Calculated properties

VFe2Be [Fm-3m, cubic]
functional: DFT-PBEsol
net magnetization: 0.20 μ_B/atom

ditantalum pentoxide [Cmmm, orthorhombic], +0.5% isotropic strain within the (100) plane
functional: DFT-r2SCAN
mean atomic volume: 13.9 A^3/atom
expt.: unstrained Ta2O5 (Pmmm): volume 12.73 Å³/atom (diffraction)

Pb2ZrTiO6 [Pmm2], +1.12% shear strain between [100] and [001]
functional: DFT-PBE
mean nearest-neighbor separation: 2.036 Å
minimum first-shell distance around O: 1.757 Å
distance from O to its farthest first-shell neighbor: 2.132 Å

HfZrO4 [P-4m2]
functional: PBE0@PBE
computed Eg: 7.00 eV

SnTe2 [Fd-3m], +1.5% biaxial strain in the (001) plane
functional: DFT (LDA)
computed Eg: 0.00 eV

MoWS2Se2 [P-6m2, hexagonal]
functional: PBE+D3(BJ)
harmonic mean of the directional hole effective masses: 0.750 m_0

TaAsI [P-6m2, hexagonal]
functional: PBE+D3(BJ)
mean density of states in a window of roughly ±0.4 eV centred on EF: 0.634 states/eV per atom

NbSiO4 [I-4m2, tetragonal]
functional: DFT-PBE
mean density of states in a window of roughly ±0.2 eV centred on EF: 0.554 states/eV per atom